Calculated properties

| formula | space group | system | theory | remark | result | lab value |
|---|---|---|---|---|---|---|
| YHBrI | - | neutral vacant Br site in a sheet, 36-atom host supercell, chemical potentials taken from the elemental phases | DFT (PBEsol) | - | E_form 3.8 eV | - |
| orthorhombic BiGaO₃ | Pmc2₁ | Ge replacing Bi, sublattice concentration 1/6 | DFT (PBEsol) | - | net μ_spin per cell 1 μB; maximum site-projected spin moment 0.170 μB | - |
| VMo11 | Immm | - | r²SCAN+D3(BJ) | - | atomic volume 15 Å³/atom | - |
| Rb2AsOF5 | I4mm | (100) surface, 8.9 Å film | hybrid DFT (HSE06) | - | surface energy 0.1 J/m2 | - |
| monoclinic VSiO₃ (001) | C2/c | 7.4 Å thick | HSE03 | not the ground state | magnetization M 0.5 Bohr magnetons per atom | - |
| tetragonal Ir₈Cu (100) | I4/mmm | 16.2 Å thick | DFT (PBEsol) | - | E_vac − EF 5.0 eV | - |
| cubic MgTi₃C | Pm3̄m | Pb replacing Mg, sublattice concentration 1/7 | DFT (r2SCAN) | - | ΔE_sub -1.1 eV | - |
| monoclinic Na₄MgSi₂Se₆ | C2 | neutral vacant Se site (site 1 of 3), 26-atom host supercell, chemical potentials taken from the elemental phases | TM | doubtful: it includes the strain energy of another functional's geometry | E_form 2.8 eV | - |
| rhombohedral Y₂ScAlO₆ | R3̄ | Ti replacing Sc, sublattice concentration 1/4 | DFT (r2SCAN) | - | a-axis lattice constant 5.474 Å; c-axis lattice parameter 12.97 Å; average distance from the impurity site to the 6 nearest atoms 2.045 Å; relative variation of the volume per atom -1.054 % | - |
| YBiO3 | C2/c | As substituting for Bi, 1 in 8 | SOGGA | - | calculated widest gap in the density of states around EF 2.961 eV; calculated energy separation between the highest filled and lowest empty states 2.961 eV | YBiO3 (defective fluorite-type cubic, Fm-3m): smallest direct gap = 3.6 eV (film, spectroscopic ellipsometry and optical transmission) |
| Zn5Se4Te | Imm2 | neutral Zn interstitial, 30-atom cell, from the pure elements | hybrid DFT (HSE06) | doubtful: it includes the strain energy of another functional's geometry | E_form 3.0 eV | - |
| EuTaO4 | C2/c | - | MS-PBEl | - | DOS within ~0.4 eV of EF 0.499 states/eV per atom; spin polarization around the Fermi energy 99.64 %; maximum site-projected spin moment 5.962 μB | - |
| tetragonal RhNiCu₄ | P4/mmm | - | DFT (r2SCAN) | - | DOS within ~0.4 eV of EF 0.840 states/eV per atom | - |
| tetragonal BaCuBiAs (100) | P4/nmm | 6.5 Å thick | DFT (PBEsol) | - | E_vac − EF 3.6 eV | - |
| RuNiGaAl | Pmmm | Sn substituting for Al, 1 in 8 | DFT (PBEsol) | - | DOS within ~0.4 eV of EF 0.372 states/eV per atom | - |
| hexagonal ZrZn₃ (0001) | P6₃/mmc | 8.6 Å thick | DFT (PBEsol) | - | surface energy 1.6 J/m2 | - |
| rhombohedral Y₅Hf₃N₈ | R3̄m | neutral interstitial Hf, 32-site supercell | DFT (r2SCAN) | - | largest atomic shift in the host crystal 1.881 Å | - |
| Ba2ZrTiO6 | P4mm | Bi substituting for Zr, 1 in 4 | DFT (r2SCAN) | doubtful | net μ_spin per cell 1 μB | - |
| Fr2MoOCl5 | I4mm | neutral Mo interstitial, 36-atom cell, from the pure elements | SOGGA | doubtful: it includes the strain energy of another functional's geometry | E_form 3.7 eV | - |
| Cu3AsSe4 | I-42m | Te substituting for Se, 1 in 16 | DFT (r2SCAN) | - | DOS within ~0.4 eV of EF 0.353 states/eV per atom | - |
| monoclinic PbMn₂Br₆ | C2/m | two-dimensional structure, 2 layers thick | HISS | doubtful | orientationally averaged effective hole mass (harmonic average) 2.156 m_e | - |
| orthorhombic YNiGe₂ (100) | Cmcm | 10.1 Å thick | HSE03 | - | E_vac − EF 4.1 eV | - |
| CoPt₂Ni | - | (100) surface slab, t_film ≈ 9 Å, surface ∥ parent {110}_tet, Sn replacing the outermost Pt | HISS | - | magnetization M 0.8 Bohr magnetons per atom | - |
| rhombohedral CoNiCu₄ (112̄0) | R3̄m | 5.7 Å thick | SevenNet-l3i5 (machine-learned potential) | - | surface energy 1.2 J/m2 | - |